HgIn2S4 (mercury indium sulfide) (space group P-42m, tetragonal); PBE; mean atomic volume: 27.0 Å^3/atom [measured: HgIn2S4 (Fd-3m): volume 22.57 Å³/atom (diffraction)]
Mg3ScAg4 (space group Im-3m); PET-OMat-S (machine-learned potential); mean atomic volume: 19.3 Å^3/atom
GeSi5C5Sn (space group Pm, monoclinic); SevenNet-l3i5 (machine-learned potential); mean atomic volume: 12.6 Å^3/atom
fcc Fe; r2SCAN (remark: not the ground state; doubtful); mean atomic volume: 12.1 Å^3/atom [measured: volume 11.58 Å³/atom (diffraction)]
In6MnSi2O9 (space group Fm-3m, cubic); PBE+U; mean atomic volume: 14.7 Å^3/atom
TiBiSc2O6 (titanium bismuth scandium oxide) (space group R32, rhombohedral), under an applied pressure of 6 GPa; PBE; mean atomic volume: 12.3 Å^3/atom
Zr-Co compound ZrCo2 (space group Fd-3m, cubic); LDA; mean atomic volume: 12.8 Å^3/atom [measured: volume 13.89 Å³/atom (diffraction)]
La-Pb compound La5Pb3 (space group P6_3/mcm, hexagonal), -1.2% equibiaxial strain in (0001); r2SCAN; mean atomic volume: 35.0 Å^3/atom
CuVOTe (space group P4/nmm, tetragonal), -1% equibiaxial strain in (001); MACE-MPA-0 (machine-learned potential); mean atomic volume: 16.7 Å^3/atom
BaSr2Sn3O9 (barium strontium tin oxide) (space group P4/mmm, tetragonal), -1.5% equibiaxial strain in (001); MACE-MPA-0 (machine-learned potential); mean atomic volume: 13.8 Å^3/atom
AlB2N2P (space group Cm, monoclinic), +1% equibiaxial strain in (001); PET-OMat-S+D3(BJ) (machine-learned potential); mean atomic volume: 11.3 Å^3/atom
double perovskite Cs2NaInCl6, -1.6% equibiaxial strain in (001); optB88-vdW; mean atomic volume: 28.8 Å^3/atom
Na-In compound NaIn (space group C2/m, monoclinic); PBE; mean atomic volume: 27.7 Å^3/atom [measured: NaIn (Fd-3m): volume 24.63 Å³/atom (diffraction)]
ScInGa2O6 (scandium indium gallium oxide) (space group R3, rhombohedral), -0.75% equibiaxial strain in (0001); SevenNet-0+D3(BJ) (machine-learned potential); mean atomic volume: 11.0 Å^3/atom
PtMoTe4 (space group P-6m2), -1% biaxial strain in the (0001) plane; rev-vdW-DF2; mean atomic volume: 25.3 Å^3/atom
CdMnO2 (cadmium manganese oxide) (space group R-3m, rhombohedral), -2.4% equibiaxial strain in (0001); PBE; mean atomic volume: 12.1 Å^3/atom
Cr3MnSi4 (chromium manganese silicide) (space group R3, rhombohedral), +0.8% equibiaxial strain in (0001); LDA; mean atomic volume: 11.5 Å^3/atom
B1 HfN; PBE; mean atomic volume: 11.6 Å^3/atom [measured: volume 11.53 Å³/atom (diffraction)]
Ti-Nb-Mo compound TiNbMo2 (space group Imm2, orthorhombic); PBEsol; mean atomic volume: 15.9 Å^3/atom
rosiaite-type SrSb2O6; PET-OMat-S (machine-learned potential); mean atomic volume: 15.1 Å^3/atom [measured: volume 14.35 Å³/atom (294 K, diffraction)]
sinoite (Si2N2O), uniaxial strain ε = +1.2% along [010]; PBE; mean atomic volume: 12.3 Å^3/atom [measured: unstrained Si2N2O (Cmc21): volume 11.81 Å³/atom (diffraction)]
gamma-MgH2 (space group Pbcn, orthorhombic), -1% equibiaxial strain in (001); SevenNet-l3i5 (machine-learned potential); mean atomic volume: 9.9 Å^3/atom [measured: unstrained MgH2 (P42/mnm): volume 10.27 Å³/atom (diffraction)]
Fe-Co compound FeCo3 (space group Pm-3m, cubic); LDA (remark: doubtful); mean atomic volume: 10.0 Å^3/atom
K6NbPSe8 (space group R3); r2SCAN; mean atomic volume: 31.8 Å^3/atom
MoNb5CN5 (space group P3m1, trigonal), under an applied pressure of 8 GPa; r2SCAN; mean atomic volume: 10.5 Å^3/atom
SnSi4Ge5 (space group I-4), -1% uniaxial strain along [100]; GFN1-xTB (tight binding); mean atomic volume: 23.8 Å^3/atom
GaAlP2 (gallium aluminum phosphide) (space group R3m, rhombohedral), +3.6% equibiaxial strain in (0001); PBEsol; mean atomic volume: 21.4 Å^3/atom
ringwoodite (Mg2SiO4), uniaxial strain ε = -2.4% along [110]; PBEsol; mean atomic volume: 9.3 Å^3/atom [measured: unstrained Mg2SiO4 (Fd-3m): volume 9.36 Å³/atom (diffraction)]
Zr3Si3N8 (space group R3); PBEsol; mean atomic volume: 11.6 Å^3/atom
MnTe2 (manganese telluride) (space group Pa-3, cubic); SevenNet-0 (machine-learned potential); mean atomic volume: 26.0 Å^3/atom
ZrTiSn2 (space group Pmn21), -2.25% biaxial strain in the (010) plane; r2SCAN; mean atomic volume: 21.3 Å^3/atom
Ti2CN (space group R-3m), +1% biaxial strain in the (0001) plane; PET-OMAD-S (machine-learned potential); mean atomic volume: 9.7 Å^3/atom